anhydrite (CaSO4) (Cmcm), Ca-site Y (YCa), 1 of 8 replaced by r²SCAN => a-axis lattice constant 7.021 angstrom, b 6.206 angstrom, c-axis length 7.037 angstrom, mean dopant–neighbour distance over the 8 closest atoms 2.486 angstrom, ΔV/V (per-atom volumes) 0.623 %
Zr3NbC4 (R-3m), Nb-site Sn (SnNb), 1 of 4 replaced by r²SCAN => a-axis lattice constant 3.304 angstrom, c-axis length 32.30 angstrom, mean dopant–neighbour distance over the 6 closest atoms 2.341 angstrom, ΔV/V (per-atom volumes) 1.160 %
GaAl2PAs2 (P3m1), As-site Si (SiAs) (next to 4 Al), 1 of 8 replaced by PBEsol => a-axis lattice constant 3.947 angstrom, c-axis length 9.789 angstrom, mean dopant–neighbour distance over the 4 closest atoms 2.429 angstrom, ΔV/V (per-atom volumes) 0.107 %
Ga3AlN2P2 (Cm), C substituting for N (next to 4 Ga), 1 in 8 by r²SCAN => a-axis lattice constant 11.63 angstrom, b 3.452 angstrom, c-axis length 6.194 angstrom, mean dopant–neighbour distance over the 4 closest atoms 1.989 angstrom, ΔV/V (per-atom volumes) 0.171 %
Hf2CoAuSn2 (R3m) by PBEsol => a-axis lattice constant 4.389 angstrom, c-axis length 21.49 angstrom, mass density 11.81 g/cc, average nearest-neighbor distance 2.593 angstrom, smallest interatomic separation 2.474 angstrom
ordered Mg0.5Cd0.5S (R3m), S-site Cl (ClS) (next to 1 Cd and 3 Mg), 1 of 14 replaced by PBEsol => a-axis lattice constant 4.104 angstrom, c-axis length 19.92 angstrom, mean dopant–neighbour distance over the 4 closest atoms 2.705 angstrom, ΔV/V (per-atom volumes) 2.426 %
MoGeSi (Pmn2_1), Mo-site W (WMo) (next to 5 Ge and 4 Si), 12.5% W-doped by LDA => a-axis lattice constant 3.363 angstrom, b 6.156 angstrom, c-axis length 8.413 angstrom, mean dopant–neighbour distance over the 9 closest atoms 2.617 angstrom, ΔV/V (per-atom volumes) 0.072 %
CuGa2SiN4 (P-6m2), Si-site Sb (SbSi), 1 of 4 replaced by PBEsol => a-axis lattice constant 3.231 angstrom, c-axis length 9.412 angstrom, mean dopant–neighbour distance over the 5 closest atoms 2.059 angstrom, ΔV/V (per-atom volumes) 3.361 %
MnTiP2 (P-3m1) by PBE => a-axis lattice constant 3.402 angstrom, c-axis length 5.753 angstrom
ordered NiGe0.5Si0.5 (P2_1/m) by PBE => a-axis lattice constant 5.292 angstrom, b 3.405 angstrom, c-axis length 5.769 angstrom, mass density 6.967 g/cc, average nearest-neighbor distance 2.317 angstrom, conventional unit-cell parameter β 90.03 deg
Te6O11Br2 (Cmcm) by PBE+D3(BJ) => a-axis lattice constant 11.75 angstrom, b 6.911 angstrom, c-axis length 15.60 angstrom [measured: a = 11.816, b = 6.88, c = 15.823 Å (diffraction, on the paper's own axes)]
magnesite (MgCO3), C-site B (BC), 12.5% B-doped by PBE => a-axis lattice constant 4.689 angstrom, c-axis length 15.25 angstrom, mean dopant–neighbour distance over the 3 closest atoms 1.370 angstrom, ΔV/V (per-atom volumes) 0.626 %
ThPd2Si2, (100)-cut slab, roughly 10 angstroms thick by PBEsol => a-axis lattice constant 4.182 angstrom, b 9.982 angstrom, average nearest-neighbor distance 2.542 angstrom, separation of the outermost nuclei along the surface normal 8.559 angstrom
Al2O3 (R3m) by r²SCAN => a-axis lattice constant 3.002 angstrom, c-axis length 17.34 angstrom
Sr3AlN3 (P6_3/m) by PBEsol => a-axis lattice constant 7.538 angstrom, c-axis length 5.322 angstrom, mass density 4.209 g/cc, average nearest-neighbor distance 2.139 angstrom, smallest interatomic separation 1.852 angstrom
Zr2N2S (P63/mmc) by PBEsol => a-axis lattice constant 3.594 angstrom, c-axis length 12.71 angstrom [measured: a = 3.611, c = 12.818 Å (diffraction)]
Ru2RhCoAl4 (P4/mmm), Ru-site Mo (MoRu), 25% Mo-doped by PBE => a-axis lattice constant 5.955 angstrom, c-axis length 3.014 angstrom, mean dopant–neighbour distance over the 8 closest atoms 2.654 angstrom, ΔV/V (per-atom volumes) 2.197 %
NiTeSe (P3m1) by r²SCAN => a-axis lattice constant 3.715 angstrom, c-axis length 5.180 angstrom, mass density 7.116 g/cc, average nearest-neighbor distance 2.471 angstrom, smallest interatomic separation 2.438 angstrom [measured: NiTeSe (kitkaite, P-3m1): density 7.19 g/cm³ (calculated from cell)]
Mo3NbS4Se4 (P3m1), Se-site Br (BrSe) (site 1 of 4), 1 of 12 replaced by PBE+D3(BJ) => a-axis lattice constant 3.251 angstrom, c-axis length 24.46 angstrom, mean dopant–neighbour distance over the 3 closest atoms 2.599 angstrom, ΔV/V (per-atom volumes) -0.443 %
SnSO4, sheet by PBEsol => a-axis lattice constant 5.398 angstrom, b 7.633 angstrom, average nearest-neighbor distance 1.600 angstrom, separation of the outermost nuclei along the surface normal 4.834 angstrom, mean interatomic distance between sulfur and its 4 nearest neighbouring atoms 1.494 angstrom
α-BaSnP2O8, P-site Si (SiP), 12.5% Si-doped by r²SCAN => a-axis lattice constant 8.246 angstrom, b 5.297 angstrom, c-axis length 7.883 angstrom, mean dopant–neighbour distance over the 4 closest atoms 1.620 angstrom, ΔV/V (per-atom volumes) 0.717 %
ordered Si0.5Ge2.5C (P-42m) by PBE => a-axis lattice constant 5.126 angstrom, c-axis length 5.248 angstrom
In2GaSe4 (P3m1) by PBE+D3(BJ) => a-axis lattice constant 4.078 angstrom, c-axis length 13.26 angstrom, mass density 5.351 g/cc, average nearest-neighbor distance 2.585 angstrom, mean interlayer distance 13.26 angstrom
PtPdSi2 (P21/m), Ge substituting for Si (site 1 of 2), 12.5% Ge by r²SCAN => a-axis lattice constant 5.621 angstrom, b 3.566 angstrom, c-axis length 6.040 angstrom, mean dopant–neighbour distance over the 8 closest atoms 2.657 angstrom, ΔV/V (per-atom volumes) 1.177 %
WSeTe, ultrathin sheet by r²SCAN => a-axis lattice constant 3.436 angstrom, separation of the outermost nuclei along the surface normal 3.462 angstrom
ordered Si0.5Ge0.4Sn0.1 (Imm2), Ge-site S (SGe) (next to 4 Ge), 1 of 20 replaced by r²SCAN => a-axis lattice constant 3.981 angstrom, b 3.997 angstrom, c-axis length 28.32 angstrom, mean dopant–neighbour distance over the 4 closest atoms 2.529 angstrom, ΔV/V (per-atom volumes) 0.277 %
Co2Al3 (C2/m) by PBEsol => a-axis lattice constant 8.568 angstrom, b 2.734 angstrom, c-axis length 6.454 angstrom, conventional unit-cell parameter β 120.4 deg
ordered Li3Cd0.5Zn0.5 (R-3m) by PBEsol => a-axis lattice constant 4.561 angstrom, c-axis length 22.35 angstrom
SnGe6Si3 (Cm), As substituting for Si (site 1 of 3), 1 in 9 by PBEsol => a-axis lattice constant 13.31 angstrom, b 4.058 angstrom, c-axis length 9.857 angstrom, mean dopant–neighbour distance over the 4 closest atoms 2.482 angstrom, ΔV/V (per-atom volumes) 1.024 %
ordered In0.25Al0.25Ga0.5Sb (Pmm2), Al-site Cd (CdAl), 1 of 4 replaced by PBE => a-axis lattice constant 4.480 angstrom, b 8.954 angstrom, c-axis length 6.358 angstrom, mean dopant–neighbour distance over the 4 closest atoms 2.799 angstrom, ΔV/V (per-atom volumes) 0.811 %
ordered Sb2S0.5Se0.5Te2, Sb-site Sn (SnSb) (site 4 of 4) in a sheet, 1 of 8 replaced by PBEsol => a-axis lattice constant 4.133 angstrom, b 7.158 angstrom, separation of the outermost nuclei along the surface normal 7.266 angstrom, mean dopant–neighbour distance over the 6 closest atoms 3.041 angstrom, areal strain based on area per atom 0.038 %
MnSi2 (I4/mcm) by PBE => a-axis lattice constant 5.683 angstrom, c-axis length 4.660 angstrom, mass density 4.903 g/cc, average nearest-neighbor distance 2.410 angstrom, smallest interatomic separation 2.330 angstrom [measured: MnSi2 (tetragonal): density 5.24 g/cm³]